DFT results

At the GGA-PBE level, the (010) surface of SnGeSb2Te5 (space group Cm) (6.2 Å film) shows a surface energy per unit area of 0.08 J/m². According to LDA, Ga substituting for Li (next to 8 Li) in Li3Au (space group Fm-3m) (1 in 24) (remark: doubtful: it includes the strain energy of another functional's geometry) has a substitution energy of -0.40 eV. When Ga2AlN3 (alloy, P63mc) is measured, the band gap is 4.09 eV (film, photoluminescence peak). According to GGA-PBEsol, Ga2AlN3 (100) (space group Imm2) (thickness t = 9.5 Å) has a calculated band gap of 1.95 eV. At the r²SCAN level, a two-dimensional structure of LaCeTe6 (space group Amm2) (number of layers: 1) shows a net magnetization of 0.10 Bohr magnetons per atom. At the GGA-PBEsol level, a (010) surface slab of ZnHg2Te3 (parent-cubic {110} orientation, thickness of about 13 Å, with replacement of the outermost tellurium by selenium) shows an electron affinity of 4.51 eV. At the GGA-PBEsol level, VTaNb4C2N4 (space group Cm) shows a formation energy of -0.99 eV per atom. According to LAK, Si5C3Ge2 (space group I-4m2) has an average DOS within approximately ±0.4 eV of the Fermi level of 0.084 states/eV per atom. At the MACE-MPA-0 (machine-learned potential) level, the (010) surface of Pt5NiGe3Si (space group Amm2) (5.2 Å film) shows a surface energy per unit area of 1.12 J/m². According to GGA-PBEsol, AlGa2As2Sb (space group P3m1) has a calculated band gap of 0.00 eV. Measurements on Si0.5Ge0.5 (alloy, amorphous) find an optical gap of 1.45 eV (film, hydrogenated a-Si,Ge:H, about 50 at.% Ge, glow discharge, Tauc plot). According to rSCAN, ordered Si0.5Ge0.5 (space group C2/m) (biaxially strained by -1% in the (11-20) plane ({110} in cubic notation)) has a calculated largest E_g near the Fermi energy of 0.559 eV and a calculated gap between the highest occupied and lowest unoccupied levels of 0.559 eV. According to GGA-PBE, AuZr2Se4 (space group Fd-3m) (remark: doubtful: it includes the strain energy of another functional's geometry) has a formation energy of -1.01 eV per atom. At the LAK level, a two-dimensional structure of matlockite-type bismuth oxyiodide (number of layers: 1) shows an electron affinity of 4.46 eV. According to GGA-PBEsol, AgKSiO3 (001) (space group C2/c) (thickness t = 7.5 Å) has an E_vac − E_VBM of 5.17 eV. According to PBE+D3(BJ), ordered W0.5Mo0.5Te2 (space group Cm) has a bulk modulus K of 48 GPa. According to r²SCAN+rVV10, ZrMgN2 (11-20) (space group R-3m) (thickness t = 6.4 Å) has a calculated minimum vertical band gap of 2.062 eV. According to revPBE, ordered PbSe0.75Te0.25 (100) (space group C2/m) (thickness t = 21.4 Å) (remark: doubtful: it includes the strain energy of another functional's geometry) has a surface energy per unit area of 0.33 J/m². According to GGA-PBEsol, a (110) surface slab of CuPtZr2 (t ≈ 9 Å, outermost Cu atoms replaced with Au) has a mean nearest-neighbour distance of 2.764 Å, an out-of-plane distance between the outermost atoms of 7.426 Å and a shortest interatomic distance between a substituted site and the remainder of the film of 2.812 Å. According to GGA-PBE, a neutral Co vacancy in NiCo2Fe3 (space group Cmmm) (cell size N_atoms = 24) has a mean outward NN displacement Δr around the defect of -0.038 Å and a maximum change in position of a host atom of 0.156 Å. Measurements on MgTa2O6 (P42/mnm) find an optical gap of 4.28 eV (at an unstated temperature, from the absorption edge in transmission, on a single crystal). According to PBE0@PBE, the (001) surface of MgTa2O6 (space group P42/mnm) (9.2 Å film) has a calculated minimum vertical band gap of 5.304 eV. According to r²SCAN, pseudobrookite-type trititanium pentoxide (001) (thickness t = 9.9 Å) has an average DOS within approximately ±0.2 eV of the Fermi level of 0.341 states/eV per atom, a spin polarization near E_F of 8.48 % and a maximum local spin moment of 0.449 μ_B. According to GGA-PBEsol, a (001) surface slab of SnSc2O5 (≈10-Å-thick layer with the outermost O substituted by Se, indices in the ordered crystal's lattice basis) (remark: doubtful) has an electron work function of 5.43 eV. At the GGA-PBEsol level, a Ge-on-Sb substitution in ordered NaMgSb0.5As0.5 (space group Pmma) (1 out of 4) shows a substitution energy of 1.45 eV. According to PBE+D3(BJ), a two-dimensional structure of MoSTe (space group R3m) (layer count 2) (remark: doubtful) has an electron affinity of 3.28 eV. According to PET-OMat-S (machine-learned potential), InAlGa3Sb5 (space group Pm) has a formation energy of -0.12 eV per atom.